Calculated properties

Formula; Symmetry; Case; lab value; Method; Remark; Result
Ni4SiGeO8; F-43m; (001) biaxial strain, ε = -3%; -; CHGNet 0.3.0 (machine-learned potential); -; "energy relative to the unstrained cell 12.06 meV/atom; mean in-plane stress, positive in tension -6.816 GPa"
h-boron nitride; -; P63/mmc symmetry prior to optimization; -; GFN1-xTB (tight binding); -; energy relative to the wurtzite structure 92.27 meV/atom
aluminium titanate; Cmc21; +3% strain applied along the [010] axis; -; PBEsol; doubtful; hole mass (harmonic mean over directions) 1.387 m_e
Y2CuO4; I4/mmm; fixed Pr2CuO4 cell; -; PBEsol; doubtful; density of states within about 0.2 eV of the Fermi level 0.104 states/eV per atom
BiMn3F12; Im-3m; -; -; PBE+U; -; net magnetic moment 0.75 μB per atom
Mg2SnSiN4; I-4; -; -; PET-OMAD-S+D3(BJ) (machine-learned potential); -; elastic constant C44 113.0 GPa
rocksalt yttrium monotelluride; -; -; -; PET-OMAD-S (machine-learned potential); -; "shear modulus (Hill average) 21.56 GPa; Young's modulus (Hill average) 58.50 GPa; energy relative to the P-6m2 structure 4.55 meV/atom"
gallium(III) nitride; -; (0001) biaxial strain, ε = +1.5%; unstrained GaN (P63mc): volume = 11.52 Å³/atom (diffraction); GFN1-xTB (tight binding); -; volume 13.3 Å³ per atom